Computed values

Crystal; Symmetry; System; experiment; Method; Result
YZr₃N₄; No. 166; -; -; r²SCAN; magnetization M 0.0 μB per atom
Mg₃Sc₂GeS₄(010) surface; No. 8; -; -; r²SCAN; surface energy per unit area 0.5 J m-2
Mo3(P2O7)2; P-1; -; -; r2SCAN+U; "elastic shear modulus 43 GPa; E 107 GPa"
BePo; No. 186; -; -; r2SCAN+rVV10; atomic volume 25 Å3/atom
MoIr₂; No. 15; -; -; r²SCAN; magnetization M 0.0 μB per atom
Hg₃As₄O₁₂I₂(001) surface; No. 12; -; -; r2SCAN+rVV10; ionization energy 6.9 eV
HfNb₃Re₂B₄; No. 38; -; -; r²SCAN; "elastic shear modulus 204 GPa; E 495 GPa"
B2 IrAl(210) surface; No. 221; -; -; r²SCAN; E_vac − EF 4.6 eV
alpha-PbO2-type GeO₂; -; -; bulk modulus = 256 GPa (powder, diamond-anvil X-ray diffraction); r2SCAN+rVV10; bulk modulus B 269 GPa
Hf₅Os₆Ga₂; No. 139; -; -; GGA-PBEsol; magnetization M 0.0 μB per atom
rocksalt PbTe; -; -; smallest direct gap = 0.32 eV (rocksalt, 300 K), band gap = 0.29 eV (NaCl type, at L); HSE; "calculated Eg^dir 1.15 eV; calculated band-gap energy (incl. SOC) 0.19 eV"
TlPSeS2; Immm; (010) surface; -; r2SCAN+rVV10; surface energy per unit area 0.3 J m-2
2H-AuAlO₂(213̄0) surface; No. 194; -; -; r²SCAN; surface energy per unit area 1.3 J m-2
Cu3PS4; Pmn21; anion: S; -; r2SCAN+rVV10; reaction energy for hydrolysis to H₂S -0.24 eV per H₂O
AcRhSi3; Cmmm; (131) surface; -; r²SCAN; E_vac − EF 3.5 eV
LiBa₂Ag₁₆; No. 160; neutral vacancy on the lithium sublattice, Li-rich growth conditions; -; r²SCAN; defect formation enthalpy ΔHf 0.9 eV
Zn₂Fe₃RhO₈; No. 212; -; -; r2SCAN+U; "ρ 5.81 g/cm3; energy relative to competing phases -8 meV/atom"
Ba4SrO(O2)4; I4/mmm; -; -; r²SCAN; atomic volume 17 Å3/atom
Ba32Y15IrO48F16; Cm; -; -; r²SCAN; formation energy -3.4 eV/atom
GaAlSb₂; No. 122; -; -; r²SCAN; atomic volume 29 Å3/atom
MnTiF₈; No. 12; -; -; r2SCAN+rVV10; "maximum magnetic moment on an individual atom 2.30 μ_B; μ0M 0.00 T; FM stabilisation energy against the most favourable competing order -2 meV per magnetic atom"
Be₂BPN₄; No. 82; -; -; r²SCAN; bulk modulus B 274 GPa
Hg13Se2; C2/m; -; -; r²SCAN; atomic volume 27 Å3/atom
Ac₄Ti₃O₁₂; No. 173; -; -; r²SCAN; formation energy -3.6 eV/atom
Na₂YIr₄Si₄; No. 139; -; -; r²SCAN; "elastic shear modulus 55 GPa; E 137 GPa"
InNbF8; P-1; -; -; G0W0 with spin-orbit coupling; calculated band gap Eg 9.2 eV
ZrTaO₄(111̄) surface; No. 14; -; -; r²SCAN; Ead of S using r²SCAN -2.27 eV
Li₃Ga₅N₆; No. 8; -; -; HSE; formation energy -0.5 eV/atom
SrCa2Pb4S7; C2/m; face: (3 1 1); -; a search for surface states (r2SCAN+rVV10); "calculated portion of the bandgap spanned by surface states 0.00 eV; calculated extent of occupied surface states into the band gap 0.00 eV; calculated energy depth to which empty surface states extend into the bandgap 0.00 eV"
In₂WN₄; No. 148; -; -; HSE; calculated band gap Eg 3.2 eV
CuMg₁₁Ni₁₂O₂₄; No. 8; -; -; r2SCAN+U; "maximum magnetic moment on an individual atom 1.69 μ_B; μ0M 0.00 T; FM stabilisation energy against the most favourable competing order -95 meV per magnetic atom"
YFe4B; P6/mmm; -; -; r²SCAN; "weighted surface energy γ̄ (Wulff shape) 2.21 J m-2; surface area fraction of the dominant form on the equilibrium crystal shape 39 %; flatness of the equilibrium crystal shape 1; elongation of the equilibrium crystal habit 1.1; Wulff crystal sphericity 0.97; formation energy ΔEf for a 5 nm crystallite 0.061 eV/atom"